{"formula": "BaAuAl6", "sg": "P4/mmm", "xc": "PBEsol+D3(BJ)", "density of states N(E) averaged over approximately E_F ± 0.4 eV [states/eV per atom]": 0.267}
{"formula": "NaTlO2(101)", "sg": "I41/amd", "case": "12.8-Å-thick slab", "xc": "r2SCAN", "surface energy γ [J/m2]": 0.60}
{"formula": "AgCdGaTe3(010)", "sg": "Cm", "case": "4.4-Å-thick slab", "xc": "rMS-RPBEl", "E_vac − E_CBM [eV]": 3.16}
{"formula": "SrAgP", "sg": "P63/mmc", "observed": "a = 4.409, c = 8.23 Å (diffraction)", "xc": "HSE06", "cell parameter a [angstrom]": 4.417, "c [angstrom]": 8.315, "density [g/cm^3]": 5.354, "avg. NN distance r_NN [angstrom]": 2.797, "minimum nearest-neighbour distance [angstrom]": 2.550}
{"formula": "KTiPSe5", "sg": "C2/m", "case": "(110) surface, 13.5 Å film", "xc": "LDA", "E_vac − E_CBM [eV]": 4.73}
{"formula": "MgCd2S3", "case": "(10-10)-cut slab, t_film ≈ 10 Å, surface ∥ parent {211}_cubic", "xc": "LDA", "ionization energy [eV]": 5.36}
{"formula": "Y3RuO7", "sg": "C2221", "case": "Co substituting for Ru, 1 in 4", "xc": "HSE06", "remark": "not the ground state", "ΔE_sub [eV]": 2.08}
{"formula": "YbCoIn5", "sg": "P4/mmm", "case": "neutral Co vacancy, 28-atom cell", "xc": "HSE06", "remark": "doubtful", "density of states N(E) averaged over approximately E_F ± 0.4 eV [states/eV per atom]": 0.329}
{"formula": "RhPtSi", "sg": "F-43m", "xc": "MS-B86bl", "density of states N(E) averaged over approximately E_F ± 0.4 eV [states/eV per atom]": 0.321}
{"formula": "Cu15In4", "sg": "P4/mmm", "case": "lead dopant on an indium site (Pb_{In}) (site 1 of 2), 25% Pb substitution", "xc": "HSE12s", "density of states N(E) averaged over approximately E_F ± 0.4 eV [states/eV per atom]": 0.254}
{"formula": "Zr3Au2Al", "sg": "I41/amd", "case": "neutral aluminum-on-gold antisite (Al_{Au}), supercell of 48 atoms", "xc": "r2SCAN", "mean outward displacement of first-shell atoms from the defect site [angstrom]": -0.034, "largest displacement magnitude among host-lattice atoms [angstrom]": 0.118}
{"formula": "CaMg5As4(11-20)", "sg": "P-3m1", "case": "6.4-Å-thick slab", "xc": "PBEsol+D3(BJ)", "E_vac − E_CBM [eV]": 4.04}
{"formula": "MnPt3Sb8", "sg": "R-3", "xc": "N12", "remark": "not the ground state", "density of states N(E) averaged over approximately E_F ± 0.4 eV [states/eV per atom]": 0.449, "spin polarisation near the Fermi level [%]": -35.84, "highest spin moment of any atom [Bohr magnetons]": 2.424}
{"formula": "MgCd2Zn3Te6", "sg": "Pm", "xc": "DD-r2SCANH", "theoretical largest energy gap near the Fermi level [eV]": 2.237, "theoretical ε(lowest unoccupied) − ε(highest occupied) [eV]": 2.237}
{"formula": "ZrAuZn2(110)", "sg": "F-43m", "case": "6.8-Å-thick slab", "xc": "r2SCAN", "theoretical E_gap [eV]": 0.00}
{"formula": "V3Cr4", "sg": "R-3", "xc": "HSE06", "density of states N(E) averaged over approximately E_F ± 0.4 eV [states/eV per atom]": 0.626}